| crystal | space group | case | experimental value | functional | remark | result |
|---|---|---|---|---|---|---|
| B4 magnesium selenide | - | - | a = 4.145, c = 6.723 Å (hexagonal); MgSe (cubic): density = 4.2 g/cm³ | DFT-PBEsol | - | theoretical density 3.279 g/cc; mean NN distance 2.569 angstrom; cell length a 4.220 angstrom; c-axis length 6.784 angstrom; ⟨d_NN⟩ (Mg site, 4-fold coordination) 2.571 angstrom |
| orthorhombic ordered Si0.5Ge0.5 | No. 51 | +1% isotropic strain within the (001) plane | Si0.5Ge0.5 (diamond-type random alloy, Fd-3m): highest zone-centre phonon = 490 cm⁻¹ (film, 300 K, Raman scattering) | DFT-PBEsol | without LO-TO splitting | top zone-centre optical mode 472 cm-1 |
| orthorhombic ordered Mg0.5Cd0.5SnS2 | No. 65 | at 4 gigapascals | - | PW91 | - | N(E) within ~0.2 eV of E_F 0.153 states/eV per atom |
| trigonal Mg2CdZn3O6 (magnesium cadmium zinc oxide) | No. 156 | -1.2% isotropic strain within the (11-20) plane | - | HSE03 | - | calculated direct band gap 2.836 eV |
| GeH | P-3m1 | - | - | rev-vdW-DF2 | doubtful: two programs disagree under rev-vdW-DF2 | atomic volume 17.7 A^3/atom |
| delta-AuSn | P63/mmc | -4.5% biaxial strain in the (11-20) plane, other dimensions held | - | PET-MAD-S 1.6 (machine-learned potential) | without LO-TO splitting | top zone-centre optical mode 214 cm-1 |
| trigonal lanthanum scandate | No. 156 | at 2 gigapascals | LaScO3 (Pnma) at ambient pressure: volume = 13.31 Å³/atom (diffraction) | DFT-PBEsol | - | atomic volume 13.4 A^3/atom |
| cubic RuNiAgAl intermetallic | No. 216 | - | - | DFT (r2SCAN) | - | atomic volume 13.8 A^3/atom |
| tetragonal Sr2ZrNbO6 (strontium zirconium niobium oxide) | No. 123 | - | - | vdW-DF-cx | - | N(E) within ~0.2 eV of E_F 0.213 states/eV per atom |
| rhombohedral ordered CoSi0.25Ge0.75 | No. 146 | +3% biaxial strain parallel to (0001), zero out-of-plane strain | - | PET-OMat-S (machine-learned potential) | - | energy relative to the unstrained structure 23.41 meV/atom; mean in-plane stress σ_∥ (positive = tensile) 9.534 GPa |
| trigonal YLuO3 (yttrium lutetium oxide) | No. 156 | uniaxial strain ε = +0.8% along [0001] | - | DFT-PBEsol | - | cell length a 3.576 angstrom; c-axis length 5.762 angstrom; theoretical density 8.115 g/cc; mean NN distance 2.222 angstrom; shortest Y–neighbor distance in the first coordination shell 2.175 angstrom; longest Y–neighbour distance in the first coordination sphere 2.498 angstrom |
| Ge5Si3 | Cm | +1% biaxial strain in the (001) plane | - | optB88-vdW | - | energy relative to the unstrained structure 2.046 meV/atom; mean in-plane stress σ_∥ (positive = tensile) 1.425 GPa |
| AuAgPdSn | P3m1 | - | - | DFT (LDA) | - | N(E) within ~0.2 eV of E_F 0.425 states/eV per atom; mean Fermi velocity ⟨v_F⟩ 7.772 10⁵ m/s |
| clinocervantite (diantimony tetroxide) | - | uniaxial strain ε = +3% along [100] | - | PET-OMAD-S+D3(BJ) (machine-learned potential) | without LO-TO splitting | top zone-centre optical mode 749 cm-1 |
| orthorhombic WMo2 intermetallic | No. 69 | [100]–[001] shear strain: +3.6% | - | DFT-PBEsol | - | N(E) within ~0.2 eV of E_F 0.573 states/eV per atom; mean Fermi velocity ⟨v_F⟩ 7.275 10⁵ m/s; energy relative to the unstrained structure 7.707 meV/atom; τ_shear 4.438 GPa |
| 1T-hafnium diselenide | - | -4.5% biaxial strain parallel to (0001), zero out-of-plane strain | - | optB86b-vdW | - | wavenumber of the lowest-lying optical phonon at the Brillouin zone centre (negative if imaginary) 110.7 cm-1 |
| trigonal Pd4Au3Ag2In3 intermetallic | No. 164 | - | - | DFT-PBEsol | - | atomic volume 16.8 A^3/atom |
| orthorhombic TiCoPtCu intermetallic | No. 47 | at the lattice parameters of TiCoPtAl | - | DFT-PBEsol | - | mean Fermi velocity ⟨v_F⟩ 3.477 10⁵ m/s; highest spin magnetic moment among all atomic sites 0.000 μB |
| TaNbCN | Cm | Cm order with 75% unlike pairs | - | DFT (r2SCAN) | - | N(E) within ~0.4 eV of E_F 0.487 states/eV per atom |
| rhombohedral V2WCo9 intermetallic | No. 160 | - | - | DFT-PBE | - | calculated gap between occupied and unoccupied bands at the sampled k-points (may overestimate the band gap, reported as 0 below 0.1 eV) 0.00 eV |
| cubic ScNiP (scandium nickel phosphide) | No. 216 | - | - | PBEsol+U | - | shear modulus (VRH average) 76.43 GPa; polycrystalline Young's modulus (Hill) 195.0 GPa; elastic stiffness constant C11 246.2 GPa; elastic stiffness constant C12 93.82 GPa; elastic stiffness constant C44 76.58 GPa |
| rhombohedral HfVO4 (hafnium vanadium oxide) | No. 166 | - | - | MACE-MPA-0 (machine-learned potential) | - | elastic stiffness constant C44 140.3 GPa; VRH Poisson's ratio 0.346; isotropic aggregate V_P 6.863 km s⁻¹; S-wave velocity of the polycrystalline material 3.330 km s⁻¹; θ_D from elastic constants 515.6 K |
| orthorhombic Fe2GaO4 (iron gallium oxide) | No. 74 | -1% isotropic strain within the (100) plane | - | DFT-PBEsol | - | cell length a 5.789 angstrom; lattice parameter b 5.907 angstrom; c-axis length 8.340 angstrom; theoretical density 5.715 g/cc; mean NN distance 1.930 angstrom; shortest O–neighbor distance in the first coordination shell 1.872 angstrom |
| monoclinic InGaAlP3 (indium gallium aluminum phosphide) | No. 8 | at 2 gigapascals | - | DFT (r2SCAN) | - | atomic volume 21.6 A^3/atom |